Simulation summary

Crystal & Symmetry & System & observed & Functional & Remark & Highest zone-center phonon frequency [cm-1] \\
\hline
2H-SiC & P63mc & +3% biaxial strain in the (0001) plane & unstrained SiC (3C (zinc blende), F-43m): highest zone-centre phonon 797.5 cm⁻¹ (292 K, FTIR reflectance) & DFT (PBEsol) & without LO-TO splitting & 806 \\
zinc-blende ZnSe & F-43m & at 2 GPa & ZnSe (zincblende, F-43m) at ambient pressure: highest zone-centre phonon 207 cm⁻¹ (Raman scattering) & DFT (PBEsol) & without LO-TO splitting & 222 \\
MoP & I41md & - & MoP (P-6m2): highest zone-centre phonon 409 cm⁻¹ (single crystal, Raman at room temperature) & PET-OMAD-S (machine-learned potential) & without LO-TO splitting & 409 \\
β-Sn & I41/amd & +4.5% biaxial strain in the (001) plane, other dimensions held & Sn (β-Sn, I41/amd): highest zone-centre phonon 126.6 cm⁻¹ (Γ5 mode, zero-pressure value of fit to pressure data, Raman spectroscopy) & SevenNet-0 (machine-learned potential) & without LO-TO splitting & 51 \\
CuAu-ordered Ga$_{0.5}$Al$_{0.5}$As & P$\bar{4}$m2, no. 115 & - & - & DFT (PBEsol) & without LO-TO splitting & 367 \\
Hf1 S4 Sn1 & I$\bar{4}$, no. 82 & - & - & DFT (PBEsol) & without LO-TO splitting & 377 \\
O4 Si1 Ti1 & Cmmm, no. 65 & - & - & SevenNet-l3i5 (machine-learned potential) & without LO-TO splitting & 794 \\
ruarsite (RuAsS) & P2$_{1}$/c, no. 14 & - & - & DFT (PBEsol) & without LO-TO splitting & 459 \\
Cu1 W1 & P4/nmm, no. 129 & - & - & PET-OMAD-S (machine-learned potential) & without LO-TO splitting & 224 \\
rock-salt MgS & Fm$\bar{3}$m, no. 225 & - & highest zone-centre phonon 240 cm⁻¹ (infrared spectroscopy) & PET-OMAD-S (machine-learned potential) & without LO-TO splitting & 250 \\
β-AgI & P63mc & at 1 GPa & AgI (P63mc): highest zone-centre phonon 112 cm⁻¹ (nanostructure, Raman scattering) & PBEsol+D3 & without LO-TO splitting & 149 \\
B3 In1 P4 & I$\bar{4}$2m, no. 121 & - & - & GFN1-xTB (tight binding) & without LO-TO splitting & 633 \\